DFT results

At the GGA-PBE level, sanmartinite (zinc tungstate) shows a min. internuclear distance of 1.811 Å.
According to HSE06@PBE, the (11-20) surface of CdMgTe2 [P3m1] (6.9 Å film) has a theoretical minimum direct band gap of 2.925 eV.
At the GGA-PBE level, the V_Sb⁰ defect (next to 1 Al and 3 B) in BAlSb2 [R3m] (28-atom supercell, elemental reference states) shows a defect formation energy of 3.3 eV.
According to PET-MAD-S 1.6 (machine-learned potential), PbSn4 [I-4m2] has a bulk elastic modulus of 37 GPa.
According to r2SCAN+rVV10, the (110) facet of tetragonal gadolinium dicarbide (slab thickness = 10.4 Å) (remark: not the ground state) has a DOS near EF (about ±0.2 eV) of 0.296 states/eV per atom, a spin polarization near the Fermi level of -10.56 % and a maximum spin magnetic moment on a single atom of 6.772 μ_B.
According to GFN1-xTB (tight binding), SnGeSi5C5 [Cm] has a theoretical band gap of 0.0 eV.
According to PBE+D3, the (100) facet of Al2BP3 [I-4m2] (slab thickness = 3.6 Å) has an IP of 5.6 eV.
According to DFT-LDA, the (10-10) surface of wurtzite MgTe [P63mc] (11.9 Å film) has a conduction band minimum below the vacuum level of 3.6 eV.
According to optB86b-vdW, Ga substituting for Ge (site 2 of 2) in 4H-Ge [P63/mmc] (under -3% of biaxial strain in the (0001) plane, 3.12% Ga) has a theoretical energy gap between occupied and unoccupied states of 0.000 eV.
According to PBE+D3(BJ), BiSbSeTe2 [R3m] has a lowest zone-center optical phonon frequency (negative if imaginary) of 47.76 cm^-1.
According to GGA-PBEsol, the (100) facet of SnSiO4 [I-4] (slab thickness = 8.0 Å) has an IP of 8.4 eV.
According to EAM (force field), MoPb2 [P6222] has a volume per atom of 25 Å3/atom.
At the GGA-PBE level, the O_i⁰ defect in SrGa2 (strontium digallide) [P6/mmm] (Sr-rich limit, 24-atom supercell) (remark: doubtful: it includes the strain energy of another functional's geometry) shows a defect formation energy of -3.2 eV.
According to DFT-LDA, CdSc2Se4 [P-42m] has a formation energy from the elements of -1.2 eV atom⁻¹.
At the GGA-PBEsol level, the Ga_Al defect (next to 6 Al and 6 Hf) in ZrHf3Al2N2 [P3m1] (dopant: Ga, 25%) shows a DOS near EF (about ±0.4 eV) of 0.337 states/eV per atom.
At the GGA-PBEsol level, Se substituting for P in GaAlPSb [R3m] (1 in 7) shows an energy of substitution of 0.0 eV.
At the r²SCAN level, the W_Mo defect in ZrMoN2 [P-6m2] (dopant: W, 8.33%) shows a lattice parameter a of 3.641 Å, a lattice constant c of 4.464 Å, an average bond length at the dopant site (5 nearest neighbors) of 2.104 Å and a volumetric strain based on volume per atom of -0.024 %.
According to GGA-PBEsol, the (110) surface of Be3ZnO4 [Amm2] (3.9 Å film) has an IP of 6.6 eV.
At the GGA-PBEsol level, Ni3Zn2Sn2 [C2/m] shows a lattice parameter a of 11.83 Å, a unit-cell edge length b of 3.984 Å, a lattice constant c of 4.890 Å, a crystallographic density Dx of 8.142 g/cm3, a mean distance to the closest neighbouring atom of 2.461 Å and a cell angle beta (conventional cell) of 105.6 degrees.
At the r2SCAN+D3(BJ) level, the Cl_S defect (site 3 of 3) in WMo3S3Se5 [P3m1] (site fraction 1/9) shows an energy of substitution of 1.2 eV.
Experimentally, SrAl2Si2 (P-3m1) has a = 4.19, c = 7.429 Å (trigonal CaAl2Si2-type, powder XRD). According to r²SCAN, SrAl2Si2 [P-3m1] has a lattice parameter a of 4.188 Å and a lattice constant c of 7.443 Å.
According to DFT-LDA, ZrSi2 [Cmcm] has a DOS near EF (about ±0.2 eV) of 0.239 states/eV per atom.
At the DFT-LDA level, the (11-20) facet of NaNbO3 (sodium niobate) [R3c] (slab thickness = 8.1 Å) shows an E_surf of 1.3 J/m^2.
When RuO2 (P42/mnm) is measured, a = 4.497, c = 3.105 Å (powder) and the density is 7.05 g/cm³. At the GGA-PBEsol level, rutile-type ruthenium dioxide shows a lattice parameter a of 4.466 Å, a lattice constant c of 3.094 Å, a crystallographic density Dx of 7.161 g/cm3, a mean distance to the closest neighbouring atom of 1.933 Å and a min. internuclear distance of 1.933 Å.